Calculated properties

[r2SCAN, from the optical spectrum] Zr2NiP2 (P63/mmc): plasma energy of the free electrons = 2.43 eV
[Boltzmann equation in PET-MAD (on a structure that the potential relaxed and DFT didn't)] CdSiP₂ (P4̄m2, tetragonal), temperature: 300: mean lattice thermal conductivity at 300 K by the Boltzmann equation in a learned potential = 16.90 W/(m K), lattice thermal conductivity in its best direction at 300 K by the Boltzmann equation in a learned potential = 19.30 W/(m K), lattice thermal conductivity in its worst direction at 300 K by the Boltzmann equation in a learned potential = 12.2 W/(m K), ratio of the best direction's lattice thermal conductivity to the worst's at 300 K by the Boltzmann equation in a learned potential = 1.58, mean lattice thermal conductivity with one isotope of each element at 300 K by the Boltzmann equation in a learned potential = 17.50 W/(m K), mean width of the phonons, as a share of their frequency, at 300 K by the Boltzmann equation in a learned potential = 1.0 %; vs measured: CdSiP2 (I-42d): thermal conductivity 13.6 W/(m K) (295 K)
[DFT (PBEsol)] BaLa2BeO5 (I4/mcm): magnetic moment = 0.00 μB per atom
[r2SCAN meta-GGA] zircon ErVO₄: static dielectric constant = 11.1
[r2SCAN meta-GGA] ZrNbSe (P4/nmm): density = 7.01 g/cm³, cohesive energy = 5.83 eV/atom, states at Fermi level = 0.577 per eV per atom
[r2SCAN meta-GGA] ferroelectric NaNO₂: volume = 12.9 Å³ per atom; vs measured: volume 13.83 Å³/atom (diffraction)
[r2SCAN+D3] SbBr3 (Pnma): volume = 34.0 Å³ per atom; vs measured: volume 34.31 Å³/atom (diffraction)
[r2SCAN meta-GGA] Ba₂AlNbO₆ (P3̄m1, trigonal): density = 6.20 g/cm³, energy above competing phases = 15 meV/atom, cohesive energy = 6.34 eV/atom
[r2SCAN meta-GGA] La₂RhGe₃ (P6̄m2, hexagonal): formation energy = -0.84 eV per atom
[HSE06 hybrid DFT] Tl3In5Se8 (P422): calculated band gap = 0.85 eV
[r2SCAN meta-GGA] NaAuTe (P6₃/mmc, hexagonal): magnetic moment = 0.00 μB per atom
[r2SCAN, averaged at 300 K] CsAuO2 (Cmcm): mean hole mass = 2.35 mₑ